Simulation summary

| Formula | Space group | System | measured | Theory | Remark | Result |
|---|---|---|---|---|---|---|
| Ta3NbW2Re4 | I4/mmm | (102) surface | - | DFT-r2SCAN | - | γ_surf 3.62 J m⁻² |
| YNi4Sn | Cmmm | (131)-oriented surface, NM calculation | - | DFT-r2SCAN | - | γ_surf 1.64 J m⁻² |
| TeF6 | R-3 | - | TeF6 (phase not stated): density = 4.006 g/cm³ (82 K, solidified gas) | r²SCAN+rVV10 | - | mass per unit volume 4.17 g/cm3; E_coh per atom 3.34 eV/atom |
| Sc3IrV4O16 | C2/m | - | - | r²SCAN+U | - | bulk modulus K 96 GPa |
| ScGaO3 | R-3 | pair: Ga Sc | - | PET-MAD, in a cluster expansion on structures that the potential relaxed and DFT didn't | - | disordering temperature T_dis (MLIP-CE) 210 K; temperature at which the structure becomes fully disordered in a cluster expansion trained on machine-learning potential energies 220 K; proportion of antisites at 1000 K predicted by a cluster expansion of machine learning interatomic potential energies 50 %; ordering energy from an MLIP-based cluster expansion 6 meV/atom |
| BaIn2Al2 | I4/mmm | - | - | r²SCAN+rVV10 | - | heat of formation -0.40 eV/atom |
| LiGaO2 | I41/amd | - | - | DFT-r2SCAN | - | magnetization M 0.00 μB per atom |
| Ba4TiN4 | P-1 | - | - | r²SCANh | - | calculated band-gap energy 1.90 eV |
| GaC2H6TeCl | P1 | - | - | r²SCAN+rVV10 | - | magnetization M 0.00 μB per atom |
| wurtsalt ZnZrN2 | P3m1 | - | - | a calculation of effective masses (r²SCAN on HSE06's structure, without spin-orbit coupling) | - | absolute CBM offset between spin channels 0.00 eV; energy separation to the next conduction band at the CBM 2.21 eV; minimum energy spacing between the highest and second-highest valence bands near the band edge 0.00 eV; hole effective mass in the lightest direction 0.46 m_0; effective hole mass mh* along the direction of largest mass 1.65 m_0; magnitude of the exchange splitting of the valence band edge 0.00 eV |
| Co2HfGe | Fm-3m | (111)-oriented surface | - | DFT-r2SCAN | - | work function 4.79 eV |
| Sr3HgSnS4F4 | C2221 | - | - | DFT-r2SCAN | - | bulk modulus K 38 GPa |
| CaSnF6 | P-31c | (11-20) surface, against: CdTe | - | band alignment (HSE06, as a correction to r²SCAN+rVV10) | about 0.8 eV less on a face of like energy | E_CBM − E_CBM(CdTe) for the most stable facet in HSE06 0.17 eV; barrier height min(Φe, Φh) from CdTe at the HSE06 level 0.17 eV |
| Gd2Zr2O7 | Cc | (11-1)-oriented surface | - | DFT-r2SCAN | perhaps lowered by a distortion | γ_surf 1.17 J m⁻² |
| Rb2UO4 | I4/mmm | (001)-oriented surface | - | r²SCAN+rVV10 | - | ionisation energy 3.76 eV |
| InAlS3 | P61 | - | - | DFT-HSE06 | - | volume 24.0 Å3/atom |
| TlZnScSe3 | Cmcm | - | - | DFT-HSE06 | - | heat of formation -1.21 eV/atom |
| quartz (SiO2) | P3221 | - | - | DFT-r2SCAN | - | energy separation to the next conduction band at the CBM 3.49 eV; minimum energy spacing between the highest and second-highest valence bands near the band edge 0.05 eV; hole effective mass in the lightest direction 2.42 m_0; effective hole mass mh* along the direction of largest mass 9.63 m_0; magnitude of the exchange splitting of the valence band edge 0.00 eV; splitting between the top two valence bands at the VBM 0.44 eV |
| La23RuO24(O2)12 | Pm | (101)-oriented surface | - | DFT-r2SCAN | - | γ_surf 0.76 J m⁻² |
| Ag3Zr2O6 | P63/mcm | - | - | DFT-r2SCAN | - | heat of formation -2.00 eV/atom |
| Lu2Mg3O6 | Cmc21 | - | - | DFT-HSE06 | - | calculated direct band gap 5.77 eV |
| HgZn4S5 | I-4 | - | - | DFT-HSE06 | - | calculated band-gap energy 2.58 eV |
| inverse spinel MgAl2O4 | P4122 | - | MgAl2O4 (Fd-3m): formation enthalpy = -2299.9 kJ/mol, or -3.4053 eV/atom (298 K) | r²SCAN+U | - | heat of formation -3.32 eV/atom |
| RhP2O6 | C2/c | - | - | DFT-r2SCAN | - | calculated direct band gap 1.82 eV; calculated energy gap including spin-orbit interaction 1.79 eV |
| K2Ca3Pt9P7 | P-6 | (12-31) surface | - | r²SCAN+rVV10 | - | γ_surf 0.85 J m⁻² |
| BiVO4 | P21/m | - | BiVO4 (Pbcn): volume = 13.51 Å³/atom (diffraction) | DFT-r2SCAN | - | volume 15.1 Å3/atom |
| LiBa2BiTe | P63/mmc | - | - | r²SCAN+rVV10 | - | volume 37.1 Å3/atom |
| Li2ZnOsO6 | R3 | - | - | r²SCAN+rVV10 | - | bulk modulus K 114 GPa |
| CuReCl4 | P63/mmc | - | - | r²SCAN+rVV10 | - | volume 20.9 Å3/atom |
| BaMgSbCl | R-3m | - | - | r²SCAN+rVV10 | - | bulk modulus K 38 GPa |
| IrSnGe | C2/m | - | - | DFT-r2SCAN | - | heat of formation -0.22 eV/atom |
| In2Cr3O12 | P21/c | - | - | DFT-r2SCAN | - | modulus of rigidity (G) 21 GPa; elastic modulus 49 GPa |